Simulation summary

DFT (PBEsol) predicts that Au4Ag2CdSn2 (Cm) (remark: doubtful: the cell and its end members may not have kept one structure) has an enthalpy of mixing ΔH_mix from the C2/m end members Au4Ag2Cd3 and Au4Ag2Sn3 of 5.560 meV/atom.

WC predicts that a Te_As center in AlB3P3As (Pm) (1/8 substitution) (remark: doubtful: it includes the strain energy of another functional's geometry) has a substitution energy of 2.02 eV.

DFT (r2SCAN) predicts that the (11-20) InCrO2 surface (R-3m) (t_film = 9.0 Å) has a VBM depth below vacuum of 3.91 eV.

DFT (PBEsol) gives a slab model of the (010) surface of HgGa2Se2 (~9 Å slab cut parallel to {11-20} of the hexagonal parent structure, with Te occupying the outermost Se sites) an E_vac − E_CBM of 4.22 eV.

DFT (PBEsol) predicts that M-YTaO4 has a volume of 12.1 A^3/atom. When YTaO4 (P2/c) is measured, the volume is 12.25 Å³/atom (diffraction).

DFT (PBEsol) predicts that the (111) L12 CoPt3 surface (t_film = 6.6 Å) has a workfunction of 5.50 eV.

DFT (r2SCAN) gives a Se_At center in a sheet of At (1/32 substitution) (remark: doubtful: the cells may differ in a second way, such as a distortion that only some of them made, so their differences needn't come from the stated change) a unit cell dimension a of 4.675 Å, a b-axis lattice constant of 10.31 Å, a mean dopant-site bond length (CN = 4) of 3.271 Å and a ΔA_atom/A_atom of 3.197 %.

GAM predicts that the (010) B2O3-II surface (t_film = 4.6 Å) has a VBM depth below vacuum of 7.67 eV.

LDA+U gives the (110) surface of Hf2FePtSb2 (I-42d) (6.6 Å film) (remark: doubtful: it includes the strain energy of another functional's geometry) a surface energy of 1.70 J/m².

DFT (PBEsol) gives a Fe_Co center in LaCoAs2 (C2/m) (1/8 substitution) (remark: doubtful) an average DOS within approximately ±0.4 eV of the Fermi level of 0.717 states/eV per atom, a spin polarization P close to the Fermi level of 5.45 %, a net spin magnetization integrated over the cell of 1.633 μB and a maximum spin magnetic moment on a single atom of 0.536 μB.

hybrid DFT (HSE06) predicts that a Ge_Te center in ZnTe (1/16 substitution) (remark: doubtful) has a net spin magnetization integrated over the cell of 2 μB and a maximum spin magnetic moment on a single atom of 0.385 μB.

DFT (r2SCAN) gives a neutral C vacancy (site 6 of 7) in Hf4Nb2TiC7 (Imm2) (28-atom cell) an average DOS within approximately ±0.4 eV of the Fermi level of 0.228 states/eV per atom.

DFT (r2SCAN) gives CaRuGa2 (Pnma) a volume of 18.8 A^3/atom.

DFT (PBEsol) gives TiNbZnSn (Pmmm) an average DOS within approximately ±0.4 eV of the Fermi level of 0.526 states/eV per atom.

HISS gives a slab model of the (010) surface of MoRuNi (around 8 Å in thickness, indices relative to the ordered structure's axes, outermost Ni exchanged for Ir) a theoretical bandgap energy of 0.00 eV.

DFT (PBEsol) gives the (101) NiCu4 surface (I4/mmm) (t_film = 7.4 Å) an average DOS within approximately ±0.2 eV of the Fermi level of 0.703 states/eV per atom.